VCuI2H in P2/m; LDA (remark: doubtful: differences from other cells or methods may come from unequal k-meshes, smearings or other settings); largest spin moment on one atom 1.728 μB
orthorhombic Fe4O3F5 in Amm2, #38, -2.25% [010] uniaxial strain; GGA-PBEsol; largest spin moment on one atom 3.739 μB
cubic Rb2KCrF6 in Fm-3m, #225; MS2; largest spin moment on one atom 2.717 μB
orthorhombic vanadium(III) oxychloride (VOCl) in Pmmn, #59, (001) plane strained biaxially by +1.5%; r2SCAN+D3(BJ); largest spin moment on one atom 1.537 μB; energy relative to the unstrained cell 4.497 meV/atom; mean in-plane stress, positive in tension 2.908 GPa [expt.: unstrained VOCl (Pmmn): ordered moment = 1.3 μB (for V, 2 K, neutron powder diffraction)]
Co3AlB2 in P6422; GGA-PBE; largest spin moment on one atom 0.330 μB
rhombohedral nickel oxide (NiO) in R-3m, #166; PW91+U; largest spin moment on one atom 1.707 μB [expt.: ordered moment = 1.8 μB (NaCl type, rhombohedrally distorted, for Ni)]
hexagonal Rb3CoNi2F9 in P63/mmc, #194; r²SCAN; largest spin moment on one atom 2.730 μB
orthorhombic NbV3O8 in Cmmm, #65; HSE03; largest spin moment on one atom 1.122 μB
orthorhombic Ca2AsVO6 in Cmc21, #36; r²SCAN; largest spin moment on one atom 1.780 μB
CuCrTiS4 in Ima2; BLYP; largest spin moment on one atom 2.800 μB
orthorhombic SrCaRu2O6 in Amm2, #38, +0.8% [001] uniaxial strain; AM05 (remark: doubtful); largest spin moment on one atom 0.000 μB
RbFeMo2O8 in P-3m1, -3% uniaxial strain along [1-100]; LDA; largest spin moment on one atom 0.892 μB; energy relative to the unstrained cell 2.070 meV/atom; uniaxial stress, positive in tension 0.210 GPa [expt.: unstrained RbFeMo2O8 (P-3): ordered moment = 3.9 μB (for Fe, 2 K, neutron diffraction)]
rhombohedral Ni2P2S3Se3 in R3, #146; r2SCAN+rVV10; largest spin moment on one atom 1.322 μB
orthorhombic RbPtFeF5 in Imma, #74; r²SCAN; largest spin moment on one atom 3.710 μB
monoclinic Cs2Fe3TiF12 in C2/m, #12; r²SCAN; largest spin moment on one atom 3.770 μB
orthorhombic Hf2NbVO8 in Cmm2, #35; LDA; largest spin moment on one atom 1.617 μB
Cr4S3OBr4, sheet, biaxial strain ε∥ = +0.5%; GGA-PBEsol; largest spin moment on one atom 2.780 μB; energy relative to the unstrained cell 0.385 meV/atom; mean in-plane stress, positive in tension 0.593 N/m
Na3Li3CoO4 in P63mc; PBE+U; largest spin moment on one atom 2.580 μB
monoclinic Cr3Ag4CuO8 in P2, #3; r²SCAN; largest spin moment on one atom 2.840 μB
CaV2SiO6 in C2; PBE+U; largest spin moment on one atom 1.930 μB
LaCoIn2 in Cmcm; GGA-PBE; largest spin moment on one atom 0.260 μB
Mn2AsCl in P4mm, +2.4% biaxial strain in the (001) plane, other dimensions held; LDA; largest spin moment on one atom 3.385 μB
orthorhombic Mn2NbVO7 in Ima2, #46; r²SCAN; largest spin moment on one atom 4.550 μB
rhombohedral PbMnI4 in R-3m, #166, (0001) plane strained biaxially by +1%; PBE+D3(BJ); largest spin moment on one atom 4.482 μB; energy relative to the unstrained cell 0.923 meV/atom; mean in-plane stress, positive in tension 0.399 GPa